Computed values

AgAlS2 in No. 33, (010) face, 7.9 Å slab | HSE06 | calculated band gap: 3.28 eV [measured: bulk AgAlS2 (I-42d): band gap = 3.13 eV (single crystal, room-temperature gap)]
ordered Sn0.5Ge0.5Bi2Se4 in No. 8 | HSE06+D3(BJ) | calculated band gap: 0.21 eV
Sn2PtSe6 in No. 148, 2D slab, 1L | LDA (VWN) | calculated band gap: 1.35 eV
Hf4CoAg in No. 123, (110) face, 8.9 Å slab | GGA-PBEsol | calculated band gap: 0.00 eV
MgAu6Zn5 in No. 71, (001) face, 19.7 Å slab | BEEF-vdW | calculated band gap: 0.00 eV
Cs2Rb2Na8AsP3 in Fmm2 | M06-SX | calculated band gap: 0.56 eV
K4CuAgSbBi in Cm | HSE06 | calculated band gap: 1.54 eV
ordered Zr0.5Ti0.5Si2 in No. 2, (010) face, 15.1 Å slab | HSEsol | calculated band gap: 0.00 eV